Calculated properties

Calculations on a neutral Ti vacancy defect in Ba1 Li2 O4 Ti1 (I-42m) (simulation box of 32 atoms) with hybrid DFT (HSE06) (remark: doubtful) yield a theoretical max. energy gap near E_F of 2.558 eV.
With DFT (LDA), we obtain for Hg1 Se2 Te1 (C2/m) a theoretical max. energy gap near E_F of 0.273 eV and a theoretical HOMO-LUMO gap of 0.273 eV.
With hybrid DFT (HSE06), we obtain for Cd incorporated on the In sublattice (site 3 of 5) in Al2 In5 P7 (P1) (1/10 substitution) a theoretical max. energy gap near E_F of 1.806 eV and a theoretical HOMO-LUMO gap of 0.000 eV.
Calculations on a neutral N vacancy defect in H1 N1 Zr1 (F-43m) (simulation box of 48 atoms) with hybrid DFT (HSE06) yield a theoretical max. energy gap near E_F of 0.689 eV and a theoretical HOMO-LUMO gap of 0.000 eV.
With DD-r2SCANH, we obtain for Mn substituting for Cd (site 1 of 5) in Cd5HgS3Se3 (P3m1) (1 in 15) a theoretical max. energy gap near E_F of 1.370 eV, a theoretical HOMO-LUMO gap of 1.370 eV, a total spin moment per cell of 5 Bohr magnetons and a maximum local spin moment of 4.503 Bohr magnetons.
With r2SCAN0, we obtain for a neutral La vacancy defect in Ba1 La1 N1 O1 (Pca21) (simulation box of 32 atoms) a theoretical max. energy gap near E_F of 2.314 eV, a theoretical HOMO-LUMO gap of 2.314 eV, a total spin moment per cell of 3 Bohr magnetons and a maximum local spin moment of 0.575 Bohr magnetons.
Calculations on vanadium incorporated on the Hf sublattice in Br2 Cl2 Hf1 (P2/c) (1/6 substitution) with DSH (remark: doubtful) yield a theoretical max. energy gap near E_F of 3.602 eV.
Calculations on ordered Sn0.4Ge0.2Si0.4 (P1) with MS1 yield a theoretical max. energy gap near E_F of 0.623 eV and a theoretical HOMO-LUMO gap of 0.623 eV.
Calculations on O incorporated on the N sublattice in B1 Cl1 N2 Zr1 (I-4m2) (1/10 substitution) with DFT (r2SCAN) yield a theoretical max. energy gap near E_F of 2.756 eV and a theoretical HOMO-LUMO gap of 0.000 eV.
With HISS, we obtain for As incorporated on the Te sublattice in ordered Mg0.5Cd0.25Hg0.25Te (I-4) (1/16 substitution) a theoretical max. energy gap near E_F of 1.873 eV and a maximum local spin moment of 0.214 Bohr magnetons.
Calculations on Si incorporated on the O sublattice (site 3 of 3) in O11 Sr1 Ta4 (P6322) (1/22 substitution) with hybrid DFT (HSE06) yield a theoretical max. energy gap near E_F of 2.855 eV and a theoretical HOMO-LUMO gap of 1.286 eV.
With hybrid DFT (HSE06), we obtain for Al incorporated on the Sn sublattice in copper zinc tin sulphide (P-42c) (1/4 substitution) a theoretical max. energy gap near E_F of 1.447 eV and a theoretical HOMO-LUMO gap of 0.000 eV.
Calculations on Sn incorporated on the As sublattice in chalcopyrite magnesium silicon arsenide (12.5% Sn doping) with B3LYP (remark: doubtful: the cell isn't fully relaxed) yield a theoretical max. energy gap near E_F of 0.484 eV, a theoretical HOMO-LUMO gap of 0.000 eV, a total spin moment per cell of 0.500 Bohr magnetons and a maximum local spin moment of 0.118 Bohr magnetons. As measured, undoped MgSiAs2 (I-42d) has a band gap of 1.83 eV.
Calculations on CrAlF6 (P-31c) with B3LYP yield a theoretical max. energy gap near E_F of 5.659 eV, a theoretical HOMO-LUMO gap of 5.659 eV and a maximum local spin moment of 2.574 Bohr magnetons.
Calculations on Na incorporated on the Ga sublattice in gallium(III) antimonide (1/16 substitution) with r2SCAN+D3(BJ) (remark: doubtful: the moment doesn't fit the electron count, so bands are partly filled on this k-mesh) yield a theoretical max. energy gap near E_F of 0.268 eV and a theoretical HOMO-LUMO gap of 0.000 eV. As measured, undoped GaSb (sphalerite, F-43m) has a band gap of 0.7 eV.
With hybrid DFT (HSE06), we obtain for Al1 In1 N3 Y1 (P21) a theoretical max. energy gap near E_F of 3.191 eV and a theoretical HOMO-LUMO gap of 3.191 eV.
Calculations on Pb1 S4 Sn3 (Pm) with r2SCAN+SOC yield a theoretical max. energy gap near E_F of 0.590 eV and a theoretical HOMO-LUMO gap of 0.590 eV.
Calculations on Ag2 Cd1 S1 Se3 Sn1 (Cm) with HISS+SOC yield a theoretical max. energy gap near E_F of 1.147 eV and a theoretical HOMO-LUMO gap of 1.147 eV.
Calculations on Pb incorporated on the As sublattice in a sheet of As1 P3 (1/12 substitution) with TASK yield a theoretical max. energy gap near E_F of 1.408 eV and a theoretical HOMO-LUMO gap of 0.192 eV.
Calculations on Cl incorporated on the O sublattice in beryllium monoxide (Pm-3n) (1/24 substitution) with DFT (r2SCAN) yield a theoretical max. energy gap near E_F of 5.163 eV and a theoretical HOMO-LUMO gap of 0.000 eV. Experiment gives undoped BeO (wurtzite, P63mc) a band gap of 10.6 eV.
Calculations on Se incorporated on the As sublattice in As1 Cu3 S4 (Pmn21) (1/4 substitution) with hybrid DFT (HSE06) (remark: doubtful) yield a theoretical max. energy gap near E_F of 0.919 eV. Measurements on undoped As1 Cu3 S4 (Pmn21) find a band gap of 1.28 eV (powder, diffuse reflectance absorption edge).
With DFT (LDA), we obtain for a neutral Y vacancy defect in barium yttrium oxide (Cmcm) (simulation box of 28 atoms) a theoretical max. energy gap near E_F of 2.691 eV and a theoretical HOMO-LUMO gap of 0.000 eV.
Calculations on CdIn2S2Se2 (C2) with r2SCAN+D3(BJ) yield a theoretical max. energy gap near E_F of 1.662 eV and a theoretical HOMO-LUMO gap of 1.662 eV. Experiment gives CdIn2S2Se2 (phase not stated) a band gap of 1.95 eV (298 K).
Calculations on a neutral Ag vacancy defect in Ag1 Cl3 Mg1 (R-3) (simulation box of 40 atoms) with DFT (r2SCAN) yield a theoretical max. energy gap near E_F of 3.620 eV and a theoretical HOMO-LUMO gap of 0.000 eV.